Lattice constant c: theory against experiment

eta-Hf3N2 (R-3m). Calculations give 23.33 Å with PBE, 23.24 Å with r²SCAN+D3(BJ) and 23.31 Å with r²SCAN. Measurements give 23.26 Å (ε, X-ray powder diffraction).

Er3Ni7B2 (P63/mmc). Calculations give 14.24 Å with PBE. Measurements give 14.276 Å (298 K).

RhNiAs (P4/nmm). Calculations give 6.112 Å with PBEsol. Measurements give 6.161 Å (diffraction) and 6.157 Å (zaccariniite, Cu2Sb type).

ErNi9In2 (P4/mbm). Calculations give 4.82 Å with PBE. In the lab it is 4.801 Å (YNi9In2 type).